Calculated properties

| formula | symmetry | case | functional | calculated electronic band gap [eV] | measured |
|---|---|---|---|---|---|
| HfTaGa | Ima2 | - | HISS | 0.00 | - |
| CrFe2Al | P4/mmm | - | DFT-LDA | 0.00 | - |
| Be2H3BO5 | P1 | sheet, 2 layers | DFT-LDA | 0.00 | - |
| (1 0 0)-oriented HfTi2Ga2 surface | P4/mbm | 14.4 Å thick layer | rev-vdW-DF2 | 0.00 | - |
| (1 1 0)-oriented Sc4AgZn surface | P4/mmm | 6.9 Å thick layer | HSEsol | 0.00 | - |
| ScHCl | R-3m | freestanding sheet, number of layers: 2 | HSE06+D3(BJ) | 0.00 | - |
| FePt2Ni6 | C2/m | - | HSE | 0.00 | - |
| TmVO4 | I41/a | (001) surface, 5.5 Å film | HSE | 4.75 | bulk TmVO4 (I41/amd): band gap 3.7 eV (optical measurement) |
| Mg2YIn3 | Cmmm | - | HSE | 0.00 | - |
| Al5As3Se3 | Pmm2 | - | LAK | 2.00 | - |
| (1 0 0)-oriented LaIrSbO surface | P4/nmm | 12.6 Å thick layer | HSEsol+SOC | 0.00 | - |
| Hf2TiN | Immm | (010) surface, 10.2 Å film | HSE12s | 0.00 | - |